Sc2CuSi2 in C2/m
functional: r2SCAN meta-GGA
E_f: -0.7 eV per atom

Cs2WS4 (cesium tetrathiotungstate) in Pnma
functional: HSE06 hybrid DFT
theoretical band gap: 3.0 eV

MnGa2Se4 (manganese gallium selenide) in I-4
functional: r2SCAN+rVV10
bulk modulus B_0: 42 GPa
expt.: bulk modulus 44 GPa (low-pressure tetragonal phase, high-pressure X-ray diffraction)

NiO in Fm-3m
functional: r2SCAN+U
net magnetic moment μ: 0.0 μB/atom

Ba8Y4CuMo3O24 in I4/m
functional: r2SCAN+U+rVV10
net magnetic moment μ: 0.0 μB/atom

reidite (ZrSiO4) in I41/a, (103) surface
functional: r2SCAN meta-GGA
surface energy: 1.4 J m-2

(010) Cu2ZnSe2S surface in Cmc2_1
functional: r2SCAN meta-GGA
surface energy: 0.4 J m-2

K4P2O6·4H2O in Cc, (021) surface
functional: r2SCAN+rVV10
surface energy: 0.5 J m-2

C in Fd-3m
functional: r2SCAN+rVV10
net magnetic moment μ: 0.0 μB/atom

(11-22) Mn3N surface in P6_322
functional: r2SCAN meta-GGA
surface energy: 1.6 J m-2

alpha-manganese orthosilicate
functional: HSE06 hybrid DFT
theoretical min. direct gap: 3.78 eV
density: 4.13 g cm⁻³
signed distance to the hull of all other phases (positive above): -25 meV atom⁻¹
expt.: density 4.043 g/cm³ (tephroite)

Sc2Au2Sn in P4/mbm
functional: the RPA on the bulk modulus (on r2SCAN's orbitals)
bulk modulus in the random-phase approximation: 110.3 GPa

(110) Mo3Co3C surface in Fd-3m
functional: r2SCAN meta-GGA
surface energy: 2.9 J m-2

(110) VRh8 surface in I4/mmm
functional: r2SCAN meta-GGA
work function: 4.8 eV

Ti2Fe4Al3 in P-3m1
functional: r2SCAN meta-GGA
bulk modulus B_0: 159 GPa

Li2Mn4N3 in P2_1/c
functional: r2SCAN+DMFT at 600 K, paramagnetic
largest DMFT instantaneous on-site magnetic moment (z component): 4.04 Bohr magnetons
largest long-lived local moment of the paramagnet along a single axis from dynamical mean-field theory: 3.88 Bohr magnetons
DMFT gap in the paramagnetic phase: 0.0 eV

(101) Fe4Ni15Rh surface in P4/mmm
functional: r2SCAN meta-GGA
surface energy: 2.7 J m-2

Sc2S3 (scandium(III) sulfide) in C2/m
functional: r2SCAN meta-GGA
rigidity modulus: 43 GPa
modulus of elasticity in tension: 105 GPa

Ti4Al3 in P6/mmm
functional: r2SCAN+rVV10
E_f: -0.4 eV per atom

(121) ordered Hg0.2Cd0.8S surface in I-4
functional: r2SCAN+rVV10
remark: may be polar
surface energy: 0.7 J m-2

(110) Cu3SiTe4 surface in I-42m
functional: r2SCAN+rVV10
surface energy: 0.6 J m-2

Fe5Al4Si in P4/mmm
functional: r2SCAN meta-GGA
remark: the magnetic order is undecided
maximum magnetic moment on an individual atom: 2.56 Bohr magnetons
magnetization: 0.26 T
spin polarization ratio at the Fermi energy (absolute value): 22 %
magnetic energy difference ΔE = E_other − E_FM (lowest-energy other order): -44 meV per magnetic atom

CuCrO2 in P63/mmc
functional: r2SCAN+U+rVV10
maximum magnetic moment on an individual atom: 2.42 Bohr magnetons
magnetization: 0.00 T
magnetic energy difference ΔE = E_other − E_FM (lowest-energy other order): -10 meV per magnetic atom
expt.: CuCrO2 (R-3m): ordered moment 2.8 μB (single crystal, for Cr, 5 K, neutron diffraction)

NaCaBr3 in R-3
functional: r2SCAN meta-GGA
density: 3.21 g cm⁻³
signed distance to the hull of all other phases (positive above): 4 meV atom⁻¹
crystal binding energy relative to isolated atoms: 3.54 eV per atom